DFT results

r²SCAN run on bcc Li finished: V/N = 21.0 Å³/atom; vs lab value: volume = 21.61 Å³/atom (293 K, diffraction)
r2SCAN+rVV10 run on Ag2Se (Pnma) finished: V/N = 19.9 Å³/atom; vs lab value: Ag2Se (P212121): volume = 19.80 Å³/atom (diffraction)
GGA-PBE run on MgTi3Ru2Pt2 (P4/nmm) finished: magnetic moment per atom = 0.00 Bohr magnetons per atom
r²SCAN run on MgSiO3 ilmenite finished: V/N = 8.8 Å³/atom; vs lab value: volume = 8.75 Å³/atom (diffraction)
r²SCAN run on CsMgCd (I-42m) finished: crystal density = 3.57 g/cm3, formation energy with respect to competing phases = 130 meV per atom, atomization energy per atom = 1.09 eV atom⁻¹, electronic density of states at the Fermi level N(EF) = 0.23 per eV per atom
r²SCAN run on MgMnInS4 (Imma) finished: magnetic moment per atom = 0.57 Bohr magnetons per atom
r2SCAN+U run on VClF (Pmma) finished: magnetic moment per atom = 0.00 Bohr magnetons per atom
r²SCAN run on K3CuO2 (P42/mnm) finished: computed band gap = 2.09 eV
r2SCAN+rVV10 run on NiTiAs2O6 (R3) finished: crystal density = 4.45 g/cm3, formation energy with respect to competing phases = 26 meV per atom, atomization energy per atom = 5.21 eV atom⁻¹
HSE run on Cs3HSe2O8 phase III finished: computed band gap = 6.12 eV
r²SCAN run on KCuS (Pnma) finished: V/N = 29.9 Å³/atom
GGA-PBE run on ZrPdSn (F-43m) finished: V/N = 21.8 Å³/atom; vs lab value: volume = 21.05 Å³/atom (diffraction)
r²SCAN run on NaOsO3 (R-3), no spin finished: crystal density = 6.95 g/cm3, atomization energy per atom = 4.89 eV atom⁻¹, electronic density of states at the Fermi level N(EF) = 0.423 per eV per atom
r²SCAN run on Na3FeO2 (C2/m) finished: computed band gap = 0.00 eV
a study of an altermagnet's splitting in HSE06 (with r2SCAN's k-mesh correction) run on AgF2 (P41212) finished: average altermagnetic spin splitting (HSE06) = 0.070 eV
DD-r2SCANH run on Si2O3(OH)2 (Cmc21) finished: computed band gap = 10.50 eV